Calculated properties

Sc4In3N7 [I4/mmm, tetragonal], under 3 GPa; PBEsol; volume per atom 11.6 A^3/atom
AuAgBr5 [C2/m], +0.8% biaxial strain in the (100) plane; rev-vdW-DF2; volume per atom 31.9 A^3/atom
As4TeO7 [P-1, triclinic]; r²SCAN+D3(BJ); volume per atom 17.7 A^3/atom
Sb2AlNAs2 [P-3m1, trigonal]; OFR2; volume per atom 18.8 A^3/atom
Ba2AuO2Br [R-3m, rhombohedral]; PBEsol; volume per atom 26.6 A^3/atom
Hf2MnNi3 [R-3m]; PET-OMat-S (machine-learned potential); volume per atom 14.2 A^3/atom
CrRh3 [Pm-3m, cubic], uniaxial strain ε = +1.2% along [111]; SevenNet-0 (machine-learned potential); volume per atom 13.9 A^3/atom
FeNiAl2 [P4/mmm]; PBEsol; volume per atom 11.5 A^3/atom
TiIr [P4/mmm, tetragonal], uniaxial strain ε = -0.8% along [110]; PBEsol; volume per atom 14.6 A^3/atom [experiment: unstrained TiIr (P4/mmm): volume = 15.21 Å³/atom (diffraction)]
Cd3ZnSTe3 [R3m, rhombohedral]; PET-OMat-S (machine-learned potential); volume per atom 31.9 A^3/atom
BaAgCuPb2 [P4/nmm, tetragonal]; PET-MAD-S 1.6 (machine-learned potential); volume per atom 26.7 A^3/atom
Mg3MnO4 [Cmmm, orthorhombic]; PBEsol; volume per atom 9.7 A^3/atom
IrCoRhAl4 [Amm2, orthorhombic], biaxial ε∥ = +2%, (001) plane; PET-OMat-S (machine-learned potential); volume per atom 14.8 A^3/atom
B11 TiAu, uniaxial strain ε = +0.8% along [001]; vdW-DF; volume per atom 17.9 A^3/atom [experiment: unstrained TiAu (Pm-3m): volume = 17.23 Å³/atom (diffraction)]
NbSbO5 [P4/nmm, tetragonal]; PBEsol; volume per atom 14.1 A^3/atom
YGa2 [Cmcm]; r2SCAN; volume per atom 21.4 A^3/atom [experiment: YGa2 (P6/mmm): volume = 21.10 Å³/atom (diffraction)]
LaAlTiO5 [C2/c, monoclinic], biaxial ε∥ = -1.5%, (001) plane; HSE06; volume per atom 12.2 A^3/atom
HfTiNbPb [P4mm, tetragonal]; PBEsol; volume per atom 19.6 A^3/atom
wurtzite CdO; LDA; volume per atom 15.4 A^3/atom [experiment: CdO (Fm-3m): volume = 12.95 Å³/atom (diffraction)]
tetragonal Pt2Si; PBEsol; volume per atom 15.3 A^3/atom [experiment: volume = 15.49 Å³/atom (diffraction)]
RhCu2Al4 [Cmmm]; PBEsol; volume per atom 14.3 A^3/atom
ScAg2O4 [I41/a, tetragonal], biaxial ε∥ = +1%, (001) plane; PBEsol; volume per atom 11.5 A^3/atom
Br [Cmce, orthorhombic], under 2 GPa; SevenNet-0+D3(BJ) (machine-learned potential) (remark: doubtful: it relaxed to a cell whose proportions differ from the given one's by over 8%); volume per atom 28.1 A^3/atom [experiment: Br (Cmce) at ambient pressure: volume = 33.99 Å³/atom (250 K, diffraction)]
Zn2Ni12CuAg [Cmmm, orthorhombic], biaxial ε∥ = -2.25%, (001) plane; PBEsol; volume per atom 10.8 A^3/atom